Computed values

According to hybrid DFT (HSE06), a (001)-oriented monoclinic iron(II) niobate surface in C2/m, no. 12 (11.9 Å film) has a total magnetic moment per atom of 0.44 Bohr magnetons per atom.
At the DFT (r2SCAN) level, the (100) surface of SrAu5Zn in I-4m2 (7.1 Å film) shows a work function Φ of 4.46 eV.
At the hybrid DFT (HSE06) level, a (100)-oriented tetragonal intermetallic LaNiCuAl2 surface in P4/nmm, no. 129 (6.3 Å film) shows a computed band gap of 0.00 eV.
At the DFT-PBEsol level, rhombohedral magnesium silver germanide (Mg4Ag3Ge) in R-3m, no. 166 shows a bulk elastic modulus of 68 GPa.
At the DFT (r2SCAN) level, the (11-20) surface of CoAuIn3 in P3m1 (6.7 Å film) shows a γ_surf of 0.88 J/m².
According to MS0, a V_Ge^{0} center (5-fold site) in tetragonal lanthanum zinc tin germanide (La2Zn4SnGe3) in P-4m2, no. 115 (30-atom cell) has a DOS within ~0.4 eV of E_F of 0.298 states/eV per atom.
At the DFT-PBEsol level, the (001) surface of Ni8ZnSi2 in Immm (15.8 Å film) shows a DOS within ~0.2 eV of E_F of 0.932 states/eV per atom.
At the DFT-PBEsol level, trigonal intermetallic IrCo4Ni3 in P3m1, no. 156 shows a S-wave velocity of the polycrystalline material of 3.216 km s⁻¹ and an elastic Debye temperature θ_D of 479.4 K.
At the DFT (r2SCAN) level, a Re_Cu center in stannite CZTSe (1 in 8) (remark: doubtful: the moment doesn't fit the electron count, so bands are partly filled on this k-mesh) shows a M_tot per cell of 0.741 μ_B and a maximum atom-resolved spin moment of 0.315 μ_B.
At the hybrid DFT (HSE06) level, a (100)-oriented orthorhombic Hg3SSe2 surface in Cmc21, no. 36 (12.8 Å film) shows a computed minimum direct band gap of 1.168 eV.
According to DFT-PBEsol, an Al_Ti^{0} center (next to 1 Ag, 5 Al, 6 Cu and 4 Ti) in orthorhombic intermetallic Ti4AgCu3Al4 in Amm2, no. 38 (36-atom cell) (remark: doubtful) has a M_tot per cell of 7.489 μ_B.
At the DFT (r2SCAN) level, a neutral Ir-on-Cr antisite in Ti2CrIr in P4/mmm (32-atom cell) shows a spin polarisation of the electronic states near the Fermi level of -60.71 % and a maximum atom-resolved spin moment of 1.512 μ_B.
According to LDA+U, a V_F^{0} center (next to 1 Ni) in a sheet of nickel bismuth fluoride (NiBi2F8) (33-atom cell) (remark: doubtful) has an EA of 4.99 eV.
At the r2SCAN+D3(BJ) level, orthorhombic aluminum indium oxide (AlIn3O6) in Imm2, no. 44 shows a computed band gap of 1.67 eV.
According to vdW-DF-cx, HfZrO in P3m1 has a DOS within ~0.4 eV of E_F of 0.305 states/eV per atom.
At the DFT (r2SCAN) level, a Cr_Mo center (site 4 of 5) in orthorhombic intermetallic W3Mo5 in Pmm2, no. 25 (20% Cr) shows a DOS within ~0.4 eV of E_F of 0.543 states/eV per atom.
According to HISS, the (11-20) facet of rhombohedral barium rhenium fluoride (BaReF6) in R-3m, no. 166 (11.2 Å film) has a maximum atom-resolved spin moment of 1.834 μ_B.
According to DFT (r2SCAN), a Ru_Zn center in chalcopyrite-type zinc silicon phosphide (6.25% Ru) has a M_tot per cell of 2 μ_B and a maximum atom-resolved spin moment of 0.864 μ_B.
According to TM, an isolated sheet of rhombohedral CaGe2P2 in R-3m, no. 166 (1 layer) has an EA of 3.90 eV.
At the DFT (r2SCAN) level, MoIr6Ga in P4/mmm shows an elastic stiffness coefficient c33 of 527.8 GPa, an elastic stiffness coefficient c44 of 234.6 GPa, a Hill-averaged Poisson ratio of 0.273, an aggregate compressional wave velocity V_P of 5.413 km s⁻¹, a S-wave velocity of the polycrystalline material of 3.024 km s⁻¹ and an elastic Debye temperature θ_D of 413.0 K.
At the DFT-PBEsol level, cubic cobalt copper selenide (Co4CuSe8) in F-43m, no. 216 (remark: without LO-TO splitting) shows a highest phonon wavenumber at q = 0 (without LO–TO splitting) of 276 cm^-1.
At the SOGGA level, Ag substituting for In in rock-salt InP in Fm-3m (6.25% Ag) shows a DOS within ~0.4 eV of E_F of 0.470 states/eV per atom.
At the DFT (LDA) level, the (010) facet of monoclinic strontium scandium copper telluride (SrScCuTe3) in P21/m, no. 11 (10.5 Å film) shows an E_vac − E_VBM of 4.81 eV.
According to RS-DDH, a Bi_Sb center (site 2 of 2) in rhombohedral Al2PSb in R3m, no. 160 (1 in 8) has a computed maximum bandgap in the neighbourhood of the Fermi energy of 0.913 eV and a computed highest occupied to lowest unoccupied eigenvalue gap of 0.913 eV.
According to HSE06+D3(BJ), an isolated sheet of monoclinic tantalum tin platinum selenide (TaSn2PtSe8) in Pm, no. 6 (2 layers) has a DOS within ~0.2 eV of E_F of 0.174 states/eV per atom.
At the HISS level, the (11-20) surface of InAl4As4Sb in R3m (8.3 Å film) shows a computed minimum direct band gap of 2.163 eV.
In experiments on undoped RbCu2VS4 (Ama2), the band gap is 1.45 eV (optical measurement). According to DFT-PBEsol, a Cl_S center (next to 2 Cu and 1 V) in orthorhombic rubidium copper vanadium sulfide (RbCu2VS4) in Ama2, no. 40 (1 in 16) (remark: doubtful) has a computed maximum bandgap in the neighbourhood of the Fermi energy of 0.928 eV.
At the r2SCAN+D3(BJ) level, an isolated sheet of monoclinic TaWS3Se in Pm, no. 6 (3 layers) shows an average nearest-neighbor distance of 2.439 Å, a vertical height h between the lowest and highest atoms of 15.64 Å and an average interlayer distance d of 6.191 Å.
At the HISS level, an Y_Sr center in double perovskite Sr2GdNbO6 (12.5% Y) shows a computed highest occupied to lowest unoccupied eigenvalue gap of 0.226 eV, a M_tot per cell of 29 μ_B and a maximum atom-resolved spin moment of 6.919 μ_B.
According to hybrid DFT (HSE06), a V_Sb^{0} center (site 6 of 7) in rhombohedral indium aluminum antimonide (InAl6Sb7) in R3m, no. 160 (42-atom cell) (remark: doubtful) has a M_tot per cell of 0.000 μ_B and a maximum atom-resolved spin moment of 0.000 μ_B.
According to DFT-PBEsol, a (11-20)-oriented trigonal SrNiTeO6 surface in P312, no. 149 (5.0 Å film) has a γ_surf of 1.16 J/m².
According to DFT (LDA), Au substituting for Cd in CdGe2O5 in P-1 (1 in 4) (remark: doubtful: it includes the strain energy of another functional's geometry) has a substitutional energy of 4.08 eV.